Computed values

| formula | space group | case | functional | remark | result | lab value |
|---|---|---|---|---|---|---|
| H4ScNF4 | I4/mcm | at 6 GPa | r2SCAN+D3(BJ) | - | calculated minimum direct band gap 6.926 eV | - |
| gamma-TiH | P4₂/mmc, No. 131 | -1.2% biaxial strain in the (001) plane | DFT-r2SCAN | - | calculated E_gap 0.0 eV | - |
| Zr₃VC₄ | Pm3̄m, No. 221 | - | DFT-PBEsol | - | density 6.538 g/cm3; average nearest-neighbour interatomic distance 2.279 Å; lattice constant a 4.557 Å; average V-site bond length (6 nearest neighbors) 2.279 Å | - |
| AlN | Fm-3m | +2% uniaxial strain along [111] | PBEsol+D3 | without LO-TO splitting | highest optical phonon frequency at Γ 470 cm⁻¹ | AlN (F-43m): highest zone-centre phonon = 646 cm⁻¹ (film, infrared spectroscopic ellipsometry) |